orthorhombic HfSi3O8 (Cmmm, no. 65) / DFT (PBEsol) / atomic volume 9 Å3/atom
trigonal Al5InN5Sb (P3m1, no. 156) / optB88-vdW / atomic volume 14 Å3/atom
C54 TiSi2 (Fddd) / DFT (PBE) / atomic volume 14 Å3/atom [measured: volume 14.14 Å³/atom (diffraction)]
orthorhombic MoW (Cmme, no. 67), (010) in-plane biaxial strain of +2% / MACE-MPA-0 (machine-learned potential) / atomic volume 16 Å3/atom
monoclinic Bi4Se3Te3 (C2, no. 5) / optB86b-vdW / atomic volume 32 Å3/atom
rock-salt scandium bismuthide (Fm-3m, no. 225) / revTPSS / atomic volume 27 Å3/atom
cubic Co7Zr4Ge6 (Im-3m, no. 229), (001) in-plane biaxial strain of +0.8% / PET-OMat-S (machine-learned potential) / atomic volume 15 Å3/atom
tetragonal RuHfSr2O6 (I4/m, no. 87) / SevenNet-0 (machine-learned potential) / atomic volume 13 Å3/atom
TiSi2-type titanium digermanide / DFT (PBEsol) / atomic volume 16 Å3/atom [measured: volume 15.97 Å³/atom (diffraction)]
hexagonal AgLi2P (P63/mmc, no. 194) / DFT (r2SCAN) / atomic volume 15 Å3/atom
hexagonal barium carbonate (BaCO3) (P63/mmc, no. 194) / DFT-LDA / atomic volume 13 Å3/atom [measured: BaCO3 (Pnma): volume 15.23 Å³/atom (diffraction)]
Ag2Ni3Sn2 (C2/m), +0.75% uniaxial strain along [010] / PET-OMat-S (machine-learned potential) / atomic volume 18 Å3/atom